First-principles data

Q: What does r2SCAN give for tetragonal PdSi15C16 [I-42m]?
A: The density is 3.55 g/cm³, the energy relative to the most stable decomposition products is 173 meV/atom and the cohesive energy of the solid is 6.25 eV atom⁻¹.

Task: estimate the r2SCAN result for trigonal MnZnTeO6 [P-31c].
Answer: mean atomic volume 10.7 Å^3/atom

Task: estimate the r2SCAN result for tetragonal Sr3SiO5 [P4/ncc].
Answer: density 4.72 g/cm³, energy relative to the most stable decomposition products 6 meV/atom and cohesive energy of the solid 5.91 eV atom⁻¹

Task: estimate the r2SCAN+rVV10 result for the (100) surface of SnGeS3 [P21/c].
Answer: valence band maximum below the vacuum level 5.65 eV

Q: What does r2SCAN give for hexagonal Mo3KSe3 [P63/m]?
A: The magnetic moment per atom is 0.00 μ_B/atom.

Task: estimate the r2SCAN+rVV10 result for RbErZnSe3 [Cmcm].
Answer: mean atomic volume 27.5 Å^3/atom

Task: estimate the r2SCAN+rVV10 result for the orthorhombic BiSbS3 (201) surface [Pnma].
Answer: surface energy γ 0.34 J m⁻²

Q: What does the study of a defect (r2SCAN, along one configuration coordinate) give for Si substituting for P in orthorhombic MgP2 [Pna21]?
A: The defect Huang-Rhys factor S is 6.2 and the RT width of the acceptor PL band is 0.26 eV.

Task: estimate the HSE06 result for SrZn2N2 [P-3m1].
Answer: calculated minimum direct band gap 1.66 eV and calculated SOC-corrected band gap 1.65 eV
When it is measured, the band gap is 1.6 eV (powder).

Task: estimate the r2SCAN result for MnPt15Sc16O56 [R-3m].
Answer: mean atomic volume 10.8 Å^3/atom

Q: What does r2SCAN give for orthorhombic GaZn2AsN4 [Pmn21]?
A: The G is 96 GPa and the Young's modulus is 245 GPa.

Task: estimate the r2SCAN result for a neutral S vacancy defect in monoclinic In5As3S3 [Cm].
Answer: vacancy-induced Δμ_tot 0.00 μ_B

Task: estimate the r2SCAN+rVV10 result for monoclinic SiC6P2H18Cl4 [P21/c].
Answer: calculated energy gap 4.73 eV

Task: estimate the r2SCAN result for rhombohedral TaMgN2 [R-3m].
Answer: density 9.34 g/cm³, energy relative to the most stable decomposition products 95 meV/atom, cohesive energy of the solid 6.08 eV atom⁻¹ and DOS(E_F) 0.25 per eV per atom

Task: estimate the r2SCAN+U result for orthorhombic V3NbO8 [Cmmm].
Answer: calculated energy gap 0.22 eV

Task: estimate the HSE06 result for orthorhombic BaGeO3 [P212121].
Answer: calculated energy gap 5.54 eV